Simulation summary

IrPtSi2 (Pmn21), Bi substituting for Si (site 1 of 2), 1 in 16; DFT (PBE); lattice parameter a 3.634 angstrom; lattice parameter b 5.511 angstrom; c lattice constant 6.133 angstrom; average distance from the impurity site to the 8 nearest atoms 2.784 angstrom; change in cell volume per atom 3.168 %
Al2AsSb (R3m), neutral O interstitial, 28-atom cell; DFT (PBEsol); maximum atomic displacement in the host lattice 0.576 angstrom
SnPbTe2 (P4/nmm), neutral Pb vacancy, 32-atom cell, from the pure elements; r2SCAN meta-GGA (remark: doubtful: it includes the strain energy of another functional's geometry); formation energy E_f 1.2 eV
Bi4Te3Se3, sheet; r2SCAN meta-GGA; electron affinity 4.7 eV
orthorhombic IrTiO4(100) (Cmmm), 6.4 Å thick layer; MACE-MPA-0 (machine-learned potential); surface formation energy 0.9 J m⁻²
rhombohedral Ga3In3PAs5 (R3), neutral As antisite on the Ga site, 24-atom host supercell, chemical potentials taken from the elemental phases; DFT (PBEsol); formation energy E_f 1.7 eV
Si (I41/amd), under +1% of biaxial strain in the (001) plane; HSE06@PBE; calculated largest energy gap near the Fermi level 1.030 eV; calculated ε(lowest unoccupied) − ε(highest occupied) 1.030 eV; vs measured: Si (Fd-3m): band gap 1.12 eV (298 K, undoped)
cubic AlAgPtCo (F-43m); EAM (force field); V/N 14 A^3/atom
trigonal Al2Ta3TiC2 (P3m1), substitutional Ge on the C site (next to 6 Ta), 1-in-8 replacement; r2SCAN meta-GGA; lattice parameter a 3.114 angstrom; c lattice constant 13.98 angstrom; average distance from the impurity site to the 6 nearest atoms 2.375 angstrom; change in cell volume per atom 3.602 %
HfSiO4 (P63mc), (10-10) surface, 5.1 Å film; HSE06 hybrid DFT; calculated energy gap 6.1 eV; vs measured: bulk HfSiO4 (amorphous): band gap 6.0 eV
orthorhombic TiHfN (Cmmm), neutral Ti antisite on the Hf site, calculated in a cell of 24 atoms; DFT (PBEsol); DOS near E_F (about ±0.4 eV) 0.492 states/eV per atom
gamma-AlH3(001), 8.6 Å thick layer; DFT-LDA; calculated energy gap 1.9 eV; vs measured: bulk AlH3 (R-3c): optical gap 3.72 eV (powder, UV-vis diffuse reflectance absorption edge)
monoclinic WNbSe4 (Cm); vdW-DF-cx (remark: doubtful: it includes the strain energy of another functional's geometry); heat of formation -0.7 eV atom⁻¹
Ta2PdSe6 (C2/m), sheet, 1 layer; PBE+D3(BJ); WF 5.1 eV
tetragonal Al4CuPt(101) (P4/mmm), 6.7 Å thick layer; r2SCAN meta-GGA; WF 4.3 eV
rhombohedral GaBNP(11-20) (R3m), 9.6 Å thick layer; HSE06@PBE; electron affinity 3.8 eV
cubic NiSb3 (Im-3); DFT (PBE); DOS near E_F (about ±0.4 eV) 0.525 states/eV per atom
monoclinic Sn2Ge2SSe3 (Pm), sheet, 2 ML; HSE06 hybrid DFT (remark: doubtful: the step to a band edge, which was taken from another method's bands, may not hold here); calculated direct band gap 0.840 eV
TaSi4C5 (R3m), As substituting for C (site 3 of 5), 1 in 20; r2SCAN meta-GGA (remark: doubtful: the average over energy may be far from the value at the Fermi level itself, and can even change the other way); DOS near E_F (about ±0.4 eV) 0.172 states/eV per atom
SnGe (F-43m), (110) surface, 10.8 Å film, hydrogen-capped; DFT (PBEsol); distance between the slab's top and bottom atomic planes, not counting H 8.554 angstrom; minimum interatomic distance excluding H atoms 2.621 angstrom
rhombohedral AlGa2InO6 (R3); DFT (PBEsol); alloy formation enthalpy from the R3 parent compounds In3AlO6 and Ga3AlO6 16.44 meV/atom
monoclinic InSc5N6(100) (C2/m), 14.3 Å thick layer; r2SCAN meta-GGA; surface formation energy 2.9 J m⁻²
trigonal Ga5InP3As3(10-10) (P31m), 12.0 Å thick layer; HSE06@PBE; electron affinity 3.7 eV
monoclinic Ta4As3P (C2); PET-OMat-S (machine-learned potential); G_VRH 99.89 GPa; VRH-averaged elastic modulus E 253.1 GPa; max. Γ phonon freq. (computed cell) 357.3 cm^-1; alloy formation enthalpy from the I41md parent compounds TaAs and TaP 11.92 meV/atom; Poisson's ratio (Hill) 0.267; aggregate compressional wave velocity V_P 5.154 km s⁻¹